PrAlO3 (R-3c) by MS2 → volume 10.6 Å³/atom; vs measured: volume 10.78 Å³/atom (diffraction)
melilite-type strontium magnesium disilicate by r²SCAN → energy of formation -3.26 eV/atom; vs measured: formation enthalpy -921.74 kcal/mol, or -3.3309 eV/atom (298 K)
rock-salt lithium chloride (Fm-3m, #225) by vdW-DF2 → TO phonon at Γ 145 cm⁻¹; vs measured: zone-centre TO phonon 191 cm⁻¹ (infrared reflectivity oscillator fit)
Ga4SnS7 (Pc) by HSE06 → volume 23.8 Å³/atom; vs measured: volume 22.91 Å³/atom (293 K, diffraction)